Mo2SSe2Te [R3m] by r²SCAN+D3(BJ) => lattice constant a 3.325 Å, lattice constant c 39.13 Å, density 6.776 g/cm³, mean distance to the nearest neighbour 2.522 Å, shortest distance from S to its first shell of neighbours 2.430 Å, longest distance from S to its first shell of neighbours 2.430 Å
β-tungsten monoboride [Cmcm, no. 63], [010] axis strained uniaxially by -2.4% by r2SCAN => lattice constant a 3.188 Å, lattice constant b 8.255 Å, lattice constant c 3.117 Å, density 15.76 g/cm³, mean distance to the nearest neighbour 2.099 Å, shortest distance from B to its first shell of neighbours 1.869 Å; vs observed: WB (Cmcm): a = 3.135, b = 8.454, c = 3.066 Å (on the paper's own axes); unstrained WB (orthorhombic high-temperature form, Cmcm): density 15.73 g/cm³
SrO2 [Immm], at 10 GPa by HSE06 => lattice constant a 4.133 Å, lattice constant b 4.217 Å, lattice constant c 4.771 Å, density 4.777 g/cm³, mean distance to the nearest neighbour 1.804 Å, shortest distance from Sr to its first shell of neighbours 2.483 Å; vs observed: SrO2 (I4/mmm) at ambient pressure: density 4.78 g/cm³
ordered Sn<sub>0.5</sub>Si<sub>0.5</sub>O<sub>2</sub> [P-42<sub>1</sub>m, no. 113] by r2SCAN => lattice constant a 4.463 Å, lattice constant c 5.912 Å, density 5.944 g/cm³, mean distance to the nearest neighbour 1.829 Å
diiron silicide [P-3m1, no. 164], (0001) biaxial strain, ε = +0.5% by PBEsol => lattice constant a 3.903 Å, lattice constant c 4.761 Å, density 7.391 g/cm³, mean distance to the nearest neighbour 2.362 Å, shortest distance from Fe to its first shell of neighbours 2.353 Å, longest distance from Fe to its first shell of neighbours 2.411 Å; vs observed: unstrained Fe2Si (hexagonal, P-3m1): a = 4.052 Å; unstrained Fe2Si (phase not stated): density 7 g/cm³
WPdPt [Cmcm, no. 63] by r2SCAN => lattice constant a 2.741 Å, lattice constant b 14.61 Å, lattice constant c 4.489 Å, density 17.93 g/cm³, mean distance to the nearest neighbour 2.735 Å, shortest distance from W to its first shell of neighbours 2.740 Å
PdAg<sub>5</sub> [Cmmm, no. 65] by r2SCAN => lattice constant a 4.100 Å, lattice constant b 12.11 Å, lattice constant c 4.065 Å, density 10.62 g/cm³, mean distance to the nearest neighbour 2.851 Å, shortest distance from Pd to its first shell of neighbours 2.848 Å
ordered Rb<sub>0.5</sub>K<sub>2.5</sub>P [P3m1, no. 156], (0001) biaxial strain, ε = -1.5% by HSE06 => lattice constant a 5.630 Å, lattice constant c 10.28 Å, density 2.018 g/cm³, mean distance to the nearest neighbour 3.327 Å, shortest distance from K to its first shell of neighbours 3.250 Å, longest distance from K to its first shell of neighbours 3.708 Å
La<sub>4</sub>S<sub>2</sub>TeSeH<sub>4</sub> [C2/m, no. 12], (010) biaxial strain, ε = -0.75% by r2SCAN => lattice constant a 17.48 Å, lattice constant b 4.138 Å, lattice constant c 7.096 Å, density 5.876 g/cm³, mean distance to the nearest neighbour 2.599 Å, shortest distance from S to its first shell of neighbours 2.982 Å
Sc2InAlN4 [Pm], -2% uniaxial strain along [010] by r2SCAN => lattice constant a 5.291 Å, lattice constant b 3.363 Å, lattice constant c 6.033 Å, density 4.452 g/cm³, mean distance to the nearest neighbour 1.996 Å, shortest distance from N to its first shell of neighbours 1.886 Å
ScRuIn [I4mm, no. 107] by PBEsol => lattice constant a 3.341 Å, lattice constant c 9.488 Å, density 8.181 g/cm³, mean distance to the nearest neighbour 2.756 Å, mean distance from Ru to its 14 nearest neighbours 3.010 Å
CsMgBiBr<sub>6</sub> [P312, no. 149] by HSE06 => lattice constant a 7.232 Å, lattice constant c 8.170 Å, density 3.794 g/cm³, mean distance to the nearest neighbour 2.824 Å
ZrTi<sub>2</sub>Se<sub>6</sub> [P-3m1, no. 164], [1-100] axis strained uniaxially by -2.4% by r²SCAN+D3(BJ) => lattice constant a 3.569 Å, lattice constant c 18.29 Å, density 5.364 g/cm³, mean distance to the nearest neighbour 2.578 Å, shortest distance from Ti to its first shell of neighbours 2.544 Å, longest distance from Ti to its first shell of neighbours 2.567 Å
hexagonal iron monogermanide [P6/mmm, no. 191], [1-100] axis strained uniaxially by -1.2% by r2SCAN => lattice constant a 4.947 Å, lattice constant c 4.116 Å, density 7.280 g/cm³, mean distance to the nearest neighbour 2.484 Å, shortest distance from Fe to its first shell of neighbours 2.473 Å, longest distance from Fe to its first shell of neighbours 2.510 Å; vs observed: FeGe (hexagonal B35 (CoSn-type) kagome, undistorted 1x1x1, P6/mmm): a = 4.995, c = 4.053 Å (single crystal, 300 K, single-crystal X-ray diffraction)
ScBiSe<sub>3</sub> [P2<sub>1</sub>/m, no. 11] by HSE06 => lattice constant a 6.709 Å, lattice constant b 3.988 Å, lattice constant c 11.09 Å, density 5.677 g/cm³, mean distance to the nearest neighbour 2.720 Å, β of the conventional cell 104.6 °
HfPt<sub>3</sub>S<sub>3</sub>Se<sub>5</sub> [Pm, no. 6] by r²SCAN+D3(BJ) => lattice constant a 6.227 Å, lattice constant b 3.658 Å, lattice constant c 11.45 Å, density 7.988 g/cm³, mean distance to the nearest neighbour 2.459 Å, β of the conventional cell 91.11 °
Sc<sub>3</sub>IrPt<sub>2</sub> [C2/m, no. 12] by r2SCAN => lattice constant a 7.983 Å, lattice constant b 4.614 Å, lattice constant c 5.651 Å, density 11.44 g/cm³, mean distance to the nearest neighbour 2.801 Å, mean distance from Ir to its 8 nearest neighbours 2.820 Å
ordered Ga<sub>0.75</sub>Al<sub>0.25</sub>N [R3m, no. 160], [11-20] axis strained uniaxially by +1.6% by HSE06 => lattice constant a 3.156 Å, lattice constant c 30.87 Å, density 5.407 g/cm³, mean distance to the nearest neighbour 1.923 Å, shortest distance from Ga to its first shell of neighbours 1.939 Å, longest distance from Ga to its first shell of neighbours 1.960 Å
Cd<sub>3</sub>Se<sub>2</sub>Te [Imm2, no. 44] by r2SCAN => lattice constant a 4.443 Å, lattice constant b 13.32 Å, lattice constant c 6.258 Å, density 5.586 g/cm³, mean distance to the nearest neighbour 2.685 Å
Zn<sub>4</sub>Si<sub>3</sub>GeN<sub>8</sub> [P1, no. 1], 1.5 GPa by r2SCAN => lattice constant a 5.050 Å, lattice constant b 5.273 Å, lattice constant c 6.282 Å, density 5.265 g/cm³, mean distance to the nearest neighbour 1.817 Å, shortest distance from Si to its first shell of neighbours 1.735 Å
Rh<sub>2</sub>CuAl<sub>3</sub> [Cmmm, no. 65] by r2SCAN => lattice constant a 4.210 Å, lattice constant b 12.70 Å, lattice constant c 2.959 Å, density 7.356 g/cm³, mean distance to the nearest neighbour 2.565 Å
LaYS<sub>2</sub> [R3m, no. 160] by r2SCAN => lattice constant a 3.955 Å, lattice constant c 20.98 Å, density 5.119 g/cm³, mean distance to the nearest neighbour 2.796 Å
Ag<sub>2</sub>CuAsO<sub>4</sub> [P1, no. 1] by PBEsol => lattice constant a 4.993 Å, lattice constant b 5.000 Å, lattice constant c 5.227 Å, density 6.585 g/cm³, mean distance to the nearest neighbour 1.895 Å
Sc<sub>2</sub>Au<sub>2</sub>CuZnAl<sub>2</sub> [P-4m2, no. 115] by r2SCAN (remark: doubtful: the k-mesh, or the interpolation on it, may be too coarse) => lattice constant a 4.513 Å, lattice constant c 6.468 Å